{"formula": "monoclinic Co(NO₃)₂·2H₂O", "sg": "P2₁/c, No. 14", "xc": "r2SCAN+U+rVV10", "calculated least direct gap [eV]": 3.38}
{"formula": "Mn2Pd4InSb", "sg": "R-3m", "case": "(01-18) surface", "xc": "r²SCAN", "surface energy [J/m²]": 1.1}
{"formula": "orthorhombic RaAg₂GeS₄", "sg": "I222, No. 23", "xc": "r2SCAN+rVV10", "volume [Å³ per atom]": 24}
{"formula": "rhombohedral MgCdO₂", "sg": "R3̄m, No. 166", "xc": "r²SCAN", "hole mass in the heaviest direction [mₑ]": 2.10, "holes' distance to the next band at their edge [eV]": 1.23, "holes' least distance to the next band, among the states near their edge [eV]": 0.00, "distance from the holes' edge to the other spin's [eV]": 0.00}
{"formula": "cubic Sc₂Ge₂O₇", "sg": "Fd3̄m, No. 227", "xc": "HSE06", "calculated band gap [eV]": 5.6}
{"formula": "trigonal KBa₂Bi₃O₉", "sg": "P3̄m1, No. 164", "xc": "r²SCAN", "volume [Å³ per atom]": 16}
{"formula": "rhombohedral ZrSn(BO₃)₂", "sg": "R3̄, No. 148", "xc": "rev-vdW-DF2", "volume [Å³ per atom]": 12}
{"formula": "orthorhombic LiSrAs", "sg": "Pnma, No. 62", "xc": "Boltzmann equation in the hybrid HSE06", "share of the lattice thermal conductivity that is tunnelling between modes at 300 K by the Boltzmann equation in HSE06 [%]": 6.00, "ratio of the best direction's lattice thermal conductivity to the worst's at 300 K by the Boltzmann equation in HSE06": 1.79, "lattice thermal conductivity in its worst direction at 300 K by the Boltzmann equation in HSE06 [W/(m K)]": 1.91, "mean width of the phonons, as a share of their frequency, at 300 K by the Boltzmann equation in HSE06 [%]": 2.20, "mean lattice thermal conductivity in HSE06 at 300 K [W/(m K)]": 2.53}
{"formula": "tetragonal MgCdZn₂S₄", "sg": "I4̄2m, No. 121", "xc": "DD-RSH-CAM with spin-orbit coupling", "calculated band gap [eV]": 3.9}
{"formula": "orthorhombic Ca₃Sn₂O₇", "sg": "Cmc2₁, No. 36", "xc": "derived from AMSET without the carriers' screening of phonons (r2SCAN's bands fitted to HSE06's, with spin-orbit coupling), and from the phonons' Boltzmann equation (r2SCAN)", "peak figure of merit with holes at 900 K for the lattice scaled from 300 K": 0.0335}
{"formula": "Ag2HgGeTeS3", "sg": "Cm", "xc": "r2SCAN+rVV10", "formation energy [eV per atom]": -0.2}
{"formula": "hexagonal PrPdSb", "sg": "P6₃/mmc, No. 194", "xc": "r²SCAN", "ratio of the second-greatest to the greatest of the three principal plasma energies": 1, "share of sunlight that a flat surface absorbs [%]": 52, "transmittance of daylight through a film 200 nm thick [%]": 0.00, "plasmonic quality −ε1/ε2 at 555 nm": 0.00, "reflectance at 555 nm [%]": 45, "contrast of the reflectance between polarisations at 555 nm [points]": 4}
{"formula": "titanite (CaTiSiO₅)", "sg": "C2/c, No. 15", "xc": "PBE0", "volume [Å³ per atom]": 12, "experiment": "volume = 11.43 Å³/atom (diffraction)"}
{"formula": "rhombohedral KIrS₂", "sg": "R3̄m, No. 166", "xc": "HSE06, with r2SCAN's spin-orbit correction", "calculated band gap in the photodiode [eV]": 2.35}
{"formula": "half-Heusler TiFeSb", "xc": "vdW-DF-cx", "net magnetic moment [μB per atom]": 0.3}
{"formula": "orthorhombic Sc₂HfSe₄", "sg": "Cmmm, No. 65", "case": "temperature: 1200", "xc": "PET-MAD, by classical dynamics", "mean linear thermal expansion from 300 K to 1200 K in dynamics under a universal potential [10⁻⁶/K]": 15.9}